First-principles data

We ran HSE06+D3(BJ) on the (11-20) Cd2HgS2Se surface (P3m1) (4.2 Å film) and found that its electron affinity is 3.6 eV.
We ran LDA on the (11-20) surface of GaAl3As4 (R3m) (10.0 Å film) and found that its electron affinity is 4.7 eV.
We ran PBE+D3 on a sheet of tetradymite-type Bi2Te2Se (R-3m) (1 layer) and found that its electron affinity is 4.5 eV.
When a 2D sheet of BiGeSbTe4 is calculated with GGA-PBE (remark: doubtful), the electron affinity is 4.7 eV.
When a 2D sheet of InS is calculated with GGA-PBE, the electron affinity is 4.5 eV.
We ran HSE06+D3(BJ) on a 2D sheet of Sb2Te3 (R-3m) (1 layer) and found that its electron affinity is 4.1 eV.
Experimentally, the (110) surface of GaP (F-43m) has an electron affinity of 3.74 eV ((110) face, photoemission ionisation energy less the band gap). When the (110) GaP surface (9.6 Å film) is calculated with WC, the electron affinity is 4.4 eV.
When the (10-10) surface of 2H-SiC (P63mc) (5.3 Å film, hydrogen-capped) is calculated with PBE+D3, the electron affinity is 1.7 eV.
When the (111) Ca2H6Os surface (Fm-3m) (12.4 Å film) is calculated with GGA-PBEsol, the electron affinity is 1.2 eV.
When the (100) Li3PS4 surface (I-42m) (8.4 Å film) is calculated with LDA, the electron affinity is 3.8 eV.
We ran GGA-PBEsol on the (11-20) B2NP surface (P3m1) (8.7 Å film) and found that its electron affinity is 4.0 eV.
When a 2D sheet of ordered BiBr0.5ClI1.5 is calculated with revPBE+D3(BJ) (remark: doubtful), the electron affinity is 4.0 eV.
As measured, Cu2O (cuprite, Pn-3m) has an electron affinity of 3.1 eV (300 K, approximate). When the (111) Cu2O surface (Pn-3m) (4.8 Å film) is calculated with GGA-PBEsol, the electron affinity is 4.4 eV.
When a sheet of Mo2S3Se (P21/m) (1 layer) is calculated with HSE06@PBE (remark: doubtful), the electron affinity is 4.0 eV.
We ran HSEsol on the (10-10) Al6C3S2Se surface (P31m) (5.2 Å film) and found that its electron affinity is 3.4 eV.
When CuGaSe2 (I-42d) is measured, the electron affinity is 4 eV. We ran GGA-PBE on the (110) chalcopyrite CuGaSe2 surface (8.0 Å film) and found that its electron affinity is 4.1 eV.
When the (11-20) ordered Mg0.5Hg0.25Zn0.25Te surface (R3m) (6.9 Å film) is calculated with RPBE, the electron affinity is 3.3 eV.
When a 2D sheet of ordered Sn0.5Ge0.5S0.75Te0.25 (Pm) (1 layer) is calculated with rev-vdW-DF2 (remark: doubtful), the electron affinity is 4.4 eV.
In the lab, GeTe (R3m) shows an electron affinity of 4.2 eV (2e+20 carriers per cm³, from Al-Al2O3-GeTe junction, tunnelling). We ran GGA-PBE on the (11-20) rhombohedral GeTe surface (10.4 Å film) and found that its electron affinity is 4.1 eV.
When the (11-20) BiLiO3 surface (R-3c) (5.5 Å film) is calculated with GGA-PBE, the electron affinity is 6.5 eV.
We ran GGA-PBEsol on the (100) surface of Ga2AsCl (Pmn21) (8.0 Å film) and found that its electron affinity is 4.1 eV.
We ran r²SCAN on the (11-20) surface of InGaZnO4 (R3m) (8.4 Å film) (remark: doubtful: the cell's symmetry or starting geometry may have kept it from a lower structure) and found that its electron affinity is 4.3 eV.
Measurements on O3Y2 (Ia-3) find an electron affinity of 1.84 eV. When the (100) monoclinic O3Y2 surface (C2/m) (18.2 Å film) is calculated with r²SCAN, the electron affinity is 1.3 eV.
We ran rSCAN on a 2D sheet of 3R-S2W (R3m) (2 layers) (remark: doubtful) and found that its electron affinity is 3.9 eV.